First-principles data

monoclinic SnSi₄O₉ [No. 5], at a pressure of 3 GPa by HSE => volume 10.9 Å³ per atom
tetragonal CrCo₂CuN [No. 123] by r²SCAN (remark: doubtful) => volume 10.8 Å³ per atom
orthorhombic YInHf₂O₇ [No. 74] by r²SCAN => volume 12.8 Å³ per atom
AlB4Sb3As2 [R3m] by GGA-PBEsol => volume 17.7 Å³ per atom
monoclinic TiTa₃C₄ [No. 12] by r²SCAN => volume 10.9 Å³ per atom
trigonal CdTiTeO₆ [No. 162] by SevenNet-l3i5 (machine-learned potential) => volume 13.8 Å³ per atom
triclinic C₈H₆Br₄ [No. 2], at a pressure of 8 GPa by HSE06+D3 => volume 11.1 Å³ per atom [experiment: C8H6Br4 (P-1) at ambient pressure: volume = 14.70 Å³/atom (100 K, diffraction)]
Ba2FePbS6 [P4/mmm] by MACE-MPA-0 (machine-learned potential) => volume 25.3 Å³ per atom
Ti3Ta2NbGe4 [Amm2], -1% biaxial strain in the (001) plane by PET-MAD-S 1.6 (machine-learned potential) => volume 15.9 Å³ per atom
hexagonal Ti₃Pt₃Si₂Ge [No. 174] by MACE-MPA-0 (machine-learned potential) => volume 15.2 Å³ per atom
monoclinic CI₃F₃Si [No. 12], at a pressure of 1.5 GPa by PET-OMAD-S+D3(BJ) (machine-learned potential) => volume 23.5 Å³ per atom
monoclinic MgHg₂Zn₂Te₅ [No. 5] by HSE => volume 32.4 Å³ per atom